First-principles data

formula & symmetry & system & method & remark & result & measured \\
\hline
L10 manganese aluminum & - & - & DFT-PBE & - & elastic stiffness constant C12 42.63 GPa; elastic stiffness constant C13 102.0 GPa; elastic stiffness constant C33 145.9 GPa; elastic stiffness constant C44 122.0 GPa; largest local magnetic moment (spin contribution) 2.369 μB & MnAl (τ, P4/mmm): ordered moment = 1.94 μB (for Mn) \\
bcc Fe & Im-3m & - & DFT (LDA) & - & elastic stiffness constant C12 199.2 GPa; elastic stiffness constant C44 152.5 GPa; largest local magnetic moment (spin contribution) 1.918 μB; Poisson's ratio (Voigt–Reuss–Hill average) 0.298; aggregate compressional wave velocity V_P 6.795 km s⁻¹; transverse sound velocity v_t of the polycrystalline aggregate 3.648 km s⁻¹ & C12 = 141 GPa (α, single crystal), C44 = 116 GPa (α (ferrite), single crystal), ordered moment = 2.175 μB (α, for Fe, 300 K, spin moment), Poisson's ratio = 0.28 (welded), longitudinal speed of sound = 5.85 km/s (polycrystal, 293 K), transverse speed of sound = 3.25 km/s \\
Co & Fm-3m & - & DFT-PBE & - & elastic stiffness constant C12 164.9 GPa; elastic stiffness constant C44 139.6 GPa; largest local magnetic moment (spin contribution) 1.678 μB; Poisson's ratio (Voigt–Reuss–Hill average) 0.292; aggregate compressional wave velocity V_P 6.113 km s⁻¹; transverse sound velocity v_t of the polycrystalline aggregate 3.314 km s⁻¹ & C12 = 160 GPa (298 K), C44 = 92 GPa (298 K), Poisson's ratio = 0.337 (β (fcc), 298 K); Co (cubic close-packed (fcc), nanocrystalline, Fm-3m): ordered moment = 1.8 μB (film, 21.6 nm, for Co, 300 K, SQUID magnetometry); Co (hcp, P63/mmc): longitudinal speed of sound = 5730 m/s (293 K), transverse speed of sound = 3037 m/s (polycrystal) \\
Ru2FeSn & Fm-3m & - & AM05 & - & elastic stiffness constant C12 176.9 GPa; elastic stiffness constant C44 117.5 GPa; largest local magnetic moment (spin contribution) 3.054 μB; Poisson's ratio (Voigt–Reuss–Hill average) 0.311; aggregate compressional wave velocity V_P 5.746 km s⁻¹; transverse sound velocity v_t of the polycrystalline aggregate 3.010 km s⁻¹ & ordered moment = 3.16 μB (for Fe, at 15 K, by neutron diffraction, on a powder) \\
CsCl-type TiAu & - & - & DFT (r2SCAN) & - & elastic stiffness constant C12 146.6 GPa; elastic stiffness constant C44 74.78 GPa; largest local magnetic moment (spin contribution) 0.822 μB; Poisson's ratio (Voigt–Reuss–Hill average) 0.424 & TiAu (orthorhombic Pmma): ordered moment = 0.15 μB (for Ti, neutron diffraction) \\
Ni (nickel) & Fm-3m, cubic & - & DFT-PBEsol & - & elastic stiffness constant C12 186.1 GPa; elastic stiffness constant C44 150.7 GPa; largest local magnetic moment (spin contribution) 0.662 μB; Poisson's ratio (Voigt–Reuss–Hill average) 0.296; aggregate compressional wave velocity V_P 6.339 km s⁻¹; transverse sound velocity v_t of the polycrystalline aggregate 3.411 km s⁻¹ & C12 = 147.3 GPa (single crystal, 293 K, adiabatic), C44 = 124 GPa (fcc, single crystal), ordered moment = 0.6 μB (fcc, for Ni, 0 K, neutron diffraction), Poisson's ratio = 0.312 (polycrystal, 293 K, soft), longitudinal speed of sound = 5600 m/s (298 K), transverse speed of sound = 3105 m/s (fcc, polycrystal) \\
MnCd & Pm-3m, cubic & - & DFT-PBE & not the ground state & elastic stiffness constant C12 70.99 GPa; elastic stiffness constant C44 67.24 GPa; largest local magnetic moment (spin contribution) 3.591 μB; Poisson's ratio (Voigt–Reuss–Hill average) 0.354 & - \\
FePt2Au & P4/mmm & - & DFT-PBEsol & not the ground state & elastic stiffness constant C12 191.9 GPa; elastic stiffness constant C13 196.7 GPa; elastic stiffness constant C33 304.8 GPa; elastic stiffness constant C44 101.4 GPa; largest local magnetic moment (spin contribution) 3.201 μB; Poisson's ratio (Voigt–Reuss–Hill average) 0.348 & - \\
Fe2SbTe & P-6m2, hexagonal & - & DFT-PBEsol & - & elastic stiffness constant C12 73.41 GPa; elastic stiffness constant C13 84.20 GPa; elastic stiffness constant C33 250.7 GPa; elastic stiffness constant C44 84.15 GPa; largest local magnetic moment (spin contribution) 1.226 μB; Poisson's ratio (Voigt–Reuss–Hill average) 0.259 & - \\
Co2Si (dicobalt silicide) & Fm-3m, cubic & - & DFT-PBE & - & elastic stiffness constant C12 138.7 GPa; elastic stiffness constant C44 33.09 GPa; largest local magnetic moment (spin contribution) 0.284 μB & - \\
TiAgGa2 & Fm-3m, cubic & - & DFT-PBE & - & elastic stiffness constant C12 84.12 GPa; elastic stiffness constant C44 20.30 GPa; largest local magnetic moment (spin contribution) 0.728 μB; directionally averaged bare plasma frequency 4.493 eV; mean ρ_0 × λ over crystal directions 10.28 10⁻¹⁶ Ω m²; Poisson's ratio (Voigt–Reuss–Hill average) 0.423 & - \\
CrMoC2 & P4/mmm, tetragonal & - & DFT-PBEsol & - & elastic stiffness constant C12 245.5 GPa; elastic stiffness constant C13 134.7 GPa; elastic stiffness constant C33 717.4 GPa; elastic stiffness constant C44 116.2 GPa; largest local magnetic moment (spin contribution) 1.749 μB & - \\
rock-salt chromium mononitride & - & - & DFT (LDA) & not the ground state & elastic stiffness constant C12 187.3 GPa; elastic stiffness constant C44 71.19 GPa; largest local magnetic moment (spin contribution) 1.103 μB; Poisson's ratio (Voigt–Reuss–Hill average) 0.346; aggregate compressional wave velocity V_P 8.502 km s⁻¹; transverse sound velocity v_t of the polycrystalline aggregate 4.121 km s⁻¹ & ordered moment = 2.4 μB (for Cr, in the orthorhombic phase below the Néel point, by neutron diffraction); CrN (Fm-3m): Poisson's ratio = 0.22 (film) \\
MnPtAs & F-43m, cubic & - & DFT-PBE & - & elastic stiffness constant C12 114.3 GPa; elastic stiffness constant C44 26.04 GPa; largest local magnetic moment (spin contribution) 3.813 μB; directionally averaged bare plasma frequency 4.059 eV; mean ρ_0 × λ over crystal directions 19.38 10⁻¹⁶ Ω m²; Poisson's ratio (Voigt–Reuss–Hill average) 0.429 & - \\
Heusler Co2MnGa & Fm-3m & - & DFT-PBE & - & elastic stiffness constant C12 164.6 GPa; elastic stiffness constant C44 143.2 GPa; largest local magnetic moment (spin contribution) 2.727 μB; Poisson's ratio (Voigt–Reuss–Hill average) 0.303; aggregate compressional wave velocity V_P 5.974 km s⁻¹; transverse sound velocity v_t of the polycrystalline aggregate 3.177 km s⁻¹ & ordered moment = 3 μB (L21, for Mn) \\
VTiN2 & P-3m1 & - & DFT (LDA) & - & elastic stiffness constant C12 136.8 GPa; elastic stiffness constant C13 247.4 GPa; elastic stiffness constant C33 666.8 GPa; elastic stiffness constant C44 227.8 GPa; Poisson's ratio (Voigt–Reuss–Hill average) 0.243; aggregate compressional wave velocity V_P 10.05 km s⁻¹ & - \\
MnZn3 & Pm-3m & - & WC & not the ground state & elastic stiffness constant C12 105.0 GPa; elastic stiffness constant C44 112.5 GPa; largest local magnetic moment (spin contribution) 2.802 μB; Poisson's ratio (Voigt–Reuss–Hill average) 0.265; aggregate compressional wave velocity V_P 5.327 km s⁻¹; transverse sound velocity v_t of the polycrystalline aggregate 3.012 km s⁻¹ & MnZn3 (α): ordered moment = 2.5 μB (for Mn, neutron diffraction) \\
B2 TiCu & Pm-3m, cubic & at the lattice parameters of TiRu & DFT-PBE & - & elastic stiffness constant C12 114.9 GPa; elastic stiffness constant C44 68.30 GPa; largest local magnetic moment (spin contribution) 0.609 μB & - \\
L21 Ni2FeSi & - & - & DFT-PBE & - & elastic stiffness constant C12 190.1 GPa; elastic stiffness constant C44 90.99 GPa; largest local magnetic moment (spin contribution) 2.708 μB; Poisson's ratio (Voigt–Reuss–Hill average) 0.430 & - \\
CoGe (cobalt monogermanide) & Pm-3m, cubic & - & DFT-PBEsol & - & elastic stiffness constant C12 156.6 GPa; elastic stiffness constant C44 37.15 GPa; largest local magnetic moment (spin contribution) 0.695 μB; Poisson's ratio (Voigt–Reuss–Hill average) 0.412; aggregate compressional wave velocity V_P 4.889 km s⁻¹; transverse sound velocity v_t of the polycrystalline aggregate 1.891 km s⁻¹ & - \\
Fe3Sn & Fm-3m, cubic & - & DFT-PBE & - & elastic stiffness constant C12 136.2 GPa; elastic stiffness constant C44 90.81 GPa; largest local magnetic moment (spin contribution) 2.632 μB; Poisson's ratio (Voigt–Reuss–Hill average) 0.375 & Fe3Sn (D0_19, P63/mmc): ordered moment = 2.27 μB (for Fe, 77 K) \\
FeNbS4 & P-6m2, hexagonal & - & rVV10 & - & elastic stiffness constant C12 47.50 GPa; elastic stiffness constant C13 17.71 GPa; elastic stiffness constant C33 56.69 GPa; elastic stiffness constant C44 4.57 GPa & - \\
FeAg & P4/mmm, tetragonal & - & DFT-PBE & - & elastic stiffness constant C12 58.18 GPa; elastic stiffness constant C13 99.53 GPa; elastic stiffness constant C33 156.3 GPa; elastic stiffness constant C44 64.42 GPa; largest local magnetic moment (spin contribution) 2.863 μB & - \\
rutile stannic oxide & - & - & DFT-PBEsol & doubtful & elastic stiffness constant C12 161.2 GPa & C12 = 177.2 GPa (cassiterite (rutile structure), 298 K) \\
Pt3Fe & Pm-3m & on the lattice of Ni3Fe & DFT-PBE & - & elastic stiffness constant C12 686.3 GPa; elastic stiffness constant C44 376.4 GPa; largest local magnetic moment (spin contribution) 2.466 μB; Poisson's ratio (Voigt–Reuss–Hill average) 0.347; aggregate compressional wave velocity V_P 6.963 km s⁻¹; transverse sound velocity v_t of the polycrystalline aggregate 3.370 km s⁻¹ & unstrained Pt3Fe (Cu3Au type, Pm-3m): ordered moment = 3.3 μB (for Fe, atomically ordered, neutron diffraction) \\
TiCo2Al & P4/mmm, tetragonal & - & DFT (r2SCAN) & - & elastic stiffness constant C12 86.89 GPa; elastic stiffness constant C13 115.9 GPa; elastic stiffness constant C33 283.7 GPa; elastic stiffness constant C44 125.2 GPa; largest local magnetic moment (spin contribution) 0.901 μB; Poisson's ratio (Voigt–Reuss–Hill average) 0.239 & TiCo2Al (Fm-3m): ordered moment = 0.35 μB (for Co) \\
Mn (manganese metal) & Im-3m, cubic & - & rev-vdW-DF2 & - & elastic stiffness constant C12 233.1 GPa; elastic stiffness constant C44 132.3 GPa; largest local magnetic moment (spin contribution) 0.717 μB; Poisson's ratio (Voigt–Reuss–Hill average) 0.405 & Mn (I-43m): Poisson's ratio = 0.24 (polycrystal, derived from measured elastic moduli); Mn (α, I-43m): ordered moment = 1.9 μB (for Mn, site I, low temperature) \\
Ru2CoSn & Fm-3m, cubic & - & DFT-PBEsol & - & elastic stiffness constant C12 186.0 GPa; elastic stiffness constant C44 99.24 GPa; largest local magnetic moment (spin contribution) 1.879 μB; Poisson's ratio (Voigt–Reuss–Hill average) 0.347; aggregate compressional wave velocity V_P 5.355 km s⁻¹; transverse sound velocity v_t of the polycrystalline aggregate 2.590 km s⁻¹ & - \\
AgCo & P-6m2 & - & DFT-PBEsol & - & elastic stiffness constant C12 149.4 GPa; elastic stiffness constant C13 87.97 GPa; elastic stiffness constant C33 239.2 GPa; elastic stiffness constant C44 38.32 GPa; largest local magnetic moment (spin contribution) 1.759 μB; Poisson's ratio (Voigt–Reuss–Hill average) 0.345 & - \\
Cu3Au-type MnPt3 & - & - & DFT-PBE & - & elastic stiffness constant C12 171.7 GPa; elastic stiffness constant C44 113.0 GPa; largest local magnetic moment (spin contribution) 3.789 μB; Poisson's ratio (Voigt–Reuss–Hill average) 0.315; aggregate compressional wave velocity V_P 4.382 km s⁻¹; transverse sound velocity v_t of the polycrystalline aggregate 2.278 km s⁻¹ & ordered moment = 3.6 μB (Cu3Au type, for Mn, 77 K, atomically ordered) \\
L12 Fe3Ni & Pm-3m, cubic & - & DFT-PBEsol & - & elastic stiffness constant C12 146.3 GPa; elastic stiffness constant C44 152.7 GPa; largest local magnetic moment (spin contribution) 1.820 μB; Poisson's ratio (Voigt–Reuss–Hill average) 0.269; aggregate compressional wave velocity V_P 5.911 km s⁻¹; transverse sound velocity v_t of the polycrystalline aggregate 3.323 km s⁻¹ & - \\
L10 CoPt & - & - & DFT-PBE & - & elastic stiffness constant C12 96.94 GPa; elastic stiffness constant C13 157.4 GPa; elastic stiffness constant C33 305.7 GPa; elastic stiffness constant C44 130.4 GPa; largest local magnetic moment (spin contribution) 1.905 μB; Poisson's ratio (Voigt–Reuss–Hill average) 0.287 & ordered moment = 1.7 μB (for Co, on a powder) \\